A (301)-oriented surface of Rh₂Pd₂CsO₈ (P4₂/m) was studied in r2SCAN, where its surface energy γ equals 1.16 J/m^2. Within r2SCAN, a (111)-oriented surface of Pd₇B₄ (C2/c) is found to have a work function φ of 4.49 eV. Mg₂Gd₂LiNaSi₂O₈F₄ (I4₁/acd) was studied in an estimate of Ce³⁺'s light (r2SCAN+U ΔSCF and a learned potential's force constants, scaled to measurement), where its estimated photon energy of 5d → 4f emission from trivalent cerium equals 2.56 eV. InAuCuTi (F4̄3m) (ISPIN = 1) was studied in HSE06, where its formation energy from the elements equals -0.22 eV/atom. AlInP₂ (Cm) was studied in r2SCAN, where its V/N equals 23.0 Å^3/atom. VCo3 (Pm-3m) was studied in r2SCAN, where its bulk modulus equals 223 GPa. In the lab, BN (phase not stated) shows a band gap of 6.4 eV (300 K, indirect). BN (P63mc) was studied in HSE06, where its computed VBM–CBM gap equals 7.06 eV. Within r2SCAN, Ga₂MgGeN₄ (Pmn2₁) is found to have an electronic dielectric permittivity εel (r2SCAN meta-GGA) of 5.04. Within LDA, Pd5Hg (C2/m) is found to have a rigidity modulus of 50 GPa and a Young's modulus of elasticity of 138 GPa. Within r2SCAN+rVV10, K3Y3AgMg3CdAlSe5S7 (P1) is found to have a bulk modulus of 50 GPa. Sn₄Fe₄TaHf₃ (P4̄3m) was studied in r2SCAN, where its formation energy from the elements equals -0.10 eV/atom. NbAu₂AgTe₄ (P4̄2m) was studied in HSE06 with spin-orbit coupling, where its computed VBM–CBM gap equals 1.37 eV. A (112̄0)-oriented surface of AlZnAsSe (R3m) (sites: 1) was studied in RPA, on RPBE's structures (remark: relaxed again to a volume 10% larger than its try's), where its ΔE_ads of CO at the RPA level equals -0.28 eV. Within r2SCAN+rVV10, Ta5S (P4/nmm) is found to have a V/N of 17.4 Å^3/atom. Within RPBE, a (120)-oriented surface of Al₈ZnPt₅Ni₅Ti (I4̄) is found to have a C adsorption energy (RPBE) of 2.70 eV. In experiments on Sc2Si2O7 (C2/m), the volume is 11.47 Å³/atom (diffraction). Within HSE06, thortveitite-type scandium pyrosilicate is found to have a V/N of 11.5 Å^3/atom.